Computed values

ordered AlP₀.₄As₀.₆ [I4̄m2, #119], at 6 GPa by DFT (PBEsol) -> εs 10.7
NbSnS2Se2 [P-3m1], +1.2% biaxial strain in the (0001) plane by optB88-vdW -> D(E) averaged from about 0.2 eV below to about 0.2 eV above EF 0.406 states/eV per atom
CaCuO2 [P4/mmm], +0.8% biaxial strain in the (110) plane by MS2 -> D(E) averaged from about 0.2 eV below to about 0.2 eV above EF 0.173 states/eV per atom, average Fermi velocity 6.855 10⁵ m/s, total energy per atom referenced to zero strain 1.470 meV/atom, mean in-plane normal stress in the tension-positive convention 2.311 GPa
ordered Cs₀.₂₅K₀.₇₅Cl [Cmmm, #65] by HLE17 (remark: doubtful) -> hole effective mass (harmonic mean over directions) 2.674 m_e
tantalum monophosphide [I4₁md, #109], +1.6% biaxial strain in the (001) plane by Hartree-Fock+SOC -> mean atomic volume 16.7 A^3/atom
Mg₂ScAg [P4mm, #99] by r2SCAN meta-GGA -> in-plane ρλ product 14.48 10⁻¹⁶ Ω m², out-of-plane (c-axis) ρλ product 13.85 10⁻¹⁶ Ω m²
B2 AuMg [Pm3̄m, #221] by SOGGA -> theoretical band gap Eg 0.00 eV
Ta₂W₂CN₃ [Pm, #6] by DFT-LDA (remark: doubtful: it includes the strain energy of another functional's geometry) -> formation enthalpy -0.96 eV per atom
B₃AlP₃As [Amm2, #38], at 3 GPa by WC -> D(E) averaged from about 0.2 eV below to about 0.2 eV above EF 0.070 states/eV per atom
Nb2TaMo2 [I4/mmm] by DFT (PBEsol) -> c33 337.0 GPa, c44 69.46 GPa, Drude ħω_p (rms average over x, y and z) 7.785 eV, bare in-plane plasma frequency ωp,ab 8.091 eV, unscreened plasma frequency along c 7.134 eV, direction-averaged ρλ 6.135 10⁻¹⁶ Ω m²
HgPbS₂ [P4̄m2, #115], at 1.5 GPa by DFT (PBEsol) (remark: without LO-TO splitting) -> highest phonon wavenumber at q = 0 (without LO–TO splitting) 262 1/cm
Ti₃PtSe₈ [P3̄m1, #164] by r²SCAN+D3(BJ) (remark: without LO-TO splitting) -> highest phonon wavenumber at q = 0 (without LO–TO splitting) 311 1/cm
Hg₄MnSe₂Te₃ [Imm2, #44] by PET-OMat-S (machine-learned potential) (remark: not the ground state) -> mean atomic volume 33.3 A^3/atom
In₃GaGe₄O₁₄ [R3̄m, #166] by DFT (PBEsol) -> theoretical band gap Eg 1.20 eV
CaPdN [P42/mmc], on the lattice of CaNiN by optB86b-vdW -> D(E) averaged from about 0.2 eV below to about 0.2 eV above EF 0.299 states/eV per atom
Rb₂AuAs [Cmcm, #63] by WC -> theoretical Eg^dir 0.934 eV
InAlB₂As₄ [Pmm2, #25] by DFT (PBEsol) -> formation enthalpy 0.09 eV per atom
MgCd₂Ti₃Ru₃Ir₃ [Imm2, #44] by LAK -> D(E) averaged from about 0.4 eV below to about 0.4 eV above EF 0.687 states/eV per atom
TiRhCu [C2/c, #15] by HSE06 hybrid DFT -> D(E) averaged from about 0.2 eV below to about 0.2 eV above EF 0.301 states/eV per atom
ordered Rb₀.₅Li₀.₅Br [Immm, #71], at 6 GPa by r2SCAN meta-GGA -> lattice parameter along the a axis 3.974 Å, b 6.894 Å, length of lattice vector c 14.87 Å, volumetric mass density 4.113 g cm⁻³, average nearest-neighbor distance 2.584 Å, shortest bond length from Br to its first coordination sphere 2.361 Å
MgHfZrIn3 [I4/mmm] by OFR2 -> mean atomic volume 21.4 A^3/atom
CuAl₇ [P4/mmm, #123] by EAM (force field) -> mean atomic volume 16.1 A^3/atom
chalcopyrite AgGaSe2 [I-42d] by MACE-MPA-0 (machine-learned potential) -> mean atomic volume 25.8 A^3/atom [experiment: volume = 24.42 Å³/atom (diffraction)]
ordered Cd₀.₅Zn₀.₅S [P3m1, #156] by DFT (PBEsol) (remark: doubtful) -> εs 9.4
ZnLa₂N₂ [I4/mmm, #139] by PET-MAD-S 1.6 (machine-learned potential) -> lowest optical phonon frequency at Γ (imaginary shown as negative) 113.1 1/cm
VZn₂Ga [P4/mmm, #123] by HSE12s+SOC -> mean atomic volume 14.0 A^3/atom
BiSb₃O₈ [C2, #5] by r²SCAN+D4 -> average high-frequency dielectric constant 4.889, n∞ (orientational average) 2.211
trirutile-type magnesium ditantalate, +1.6% uniaxial strain along [110], other dimensions held by DD-RSH-CAM -> theoretical Eg^dir 5.485 eV [experiment: MgTa2O6 (P42/mnm): optical gap = 4.28 eV (at an unstated temperature, from the absorption edge in transmission, on a single crystal)]
HfAg5 [P-62m] by SOGGA11 -> formation enthalpy 0.01 eV per atom
CaPtSi [P4/nmm] by MACE-MPA-0 (machine-learned potential) (remark: without LO-TO splitting) -> highest phonon wavenumber at q = 0 (without LO–TO splitting) 269 1/cm
HfSc₃Ga₄Sb₄ [I4mm, #107] by HSE06 hybrid DFT -> mean atomic volume 22.0 A^3/atom
Ta₄Ga₂CN [P3̄m1, #164] by r2SCAN meta-GGA -> formation enthalpy -0.64 eV per atom